Simulation summary

At the TM level, HgPb2Sn2Te5 in #44 shows an average DOS within approximately ±0.2 eV of the Fermi level of 0.249 states/eV per atom.

At the rVV10 level, Cu3Co in Pmmm shows a heat of formation of 0.12 eV/atom.

At the MS2 level, zinc-blende BP in F-43m shows an average volume per atom of 11.6 Å^3/atom. Measurements on it find a volume of 11.77 Å³/atom (diffraction).

According to SCAN+rVV10, 1T-SiTe2 in #164 has an average DOS within approximately ±0.2 eV of the Fermi level of 0.412 states/eV per atom and an avg. Fermi velocity vF of 5.475 10⁵ m/s.

According to BEEF-vdW, Al3BP3Sb in #25 has an average DOS within approximately ±0.4 eV of the Fermi level of 0.088 states/eV per atom.

According to rVV10, SnCdS2 in #6 (on the lattice of SnGeS2) (remark: doubtful: two programs disagree under rVV10) has a calculated band-gap energy of 0.33 eV.

According to r2SCAN, Nb2Mo4CuPt in #47 has an average volume per atom of 15.6 Å^3/atom.

At the HSE06 level, YScO3 in P21/m shows a calculated smallest direct gap of 5.726 eV.

At the RS-DDH level, Zn2CdHgS3Se in #6 (-1.2% biaxial strain in the (001) plane) shows a calculated smallest direct gap of 1.633 eV.

At the r2SCAN+rVV10 level, La2Pd2O3N in #69 (on the lattice of La2Ni2O3N) shows a calculated band-gap energy of 0.00 eV.

At the SevenNet-0 (machine-learned potential) level, RbInC2O6 in #148 shows a heat of formation of -1.65 eV/atom.

At the r2SCAN level, TaNi2Si3 in P-4m2 shows a calculated band-gap energy of 0.00 eV.

According to r2SCAN, Sr4ZnAl in #123 (on the lattice of Ca4ZnAl) has a ħω_p (directional average) of 3.262 eV, an unscreened plasma energy in the basal plane of 3.502 eV, a ħω_p,c of 2.719 eV, a directionally averaged resistivity–mean free path product of 22.26 10⁻¹⁶ Ω m², a resistivity–mean free path product in the basal plane of 19.05 10⁻¹⁶ Ω m² and a ρ × λ parallel to the c axis of 33.58 10⁻¹⁶ Ω m².

According to LDA, SrZn2P2 in #164 has a directional harmonic mean hole mass ⟨1/mh*⟩⁻¹ of 0.203 m_e.

At the LDA level, MnCo3 in Pm-3m (remark: without LO-TO splitting) shows a highest Γ-point phonon frequency of 291 cm^-1.

According to PET-OMAD-S (machine-learned potential), KAlSi in #194 has a second-order elastic constant C44 of 15.50 GPa, a VRH Poisson's ratio of 0.196, a longitudinal sound speed in the polycrystalline material of 6.138 km/s, a S-wave velocity of the polycrystalline material of 3.775 km/s and a θD from elastic constants of 409.4 K.